When LiO (P42/mnm) (+1.6% uniaxial strain along [100]) is calculated with DFT-r2SCAN (remark: without LO-TO splitting), the highest Γ-point phonon frequency is 875 cm^-1. Measurements on unstrained LiO (P63/mmc) find a highest zone-centre phonon of 790 cm⁻¹ (powder, Raman). We ran MACE-MPA-0 (machine-learned potential) on Nb4InGa (C2/m) (remark: without LO-TO splitting) and found that its highest Γ-point phonon frequency is 187 cm^-1. When Mg3Hg2Te5 (R3m) is calculated with HSEsol (remark: without LO-TO splitting), the highest Γ-point phonon frequency is 278 cm^-1. We ran SevenNet-0 (machine-learned potential) on scandium titanium tin nitride (ScTiSnN) (P-6m2) (remark: without LO-TO splitting) and found that its highest Γ-point phonon frequency is 406 cm^-1.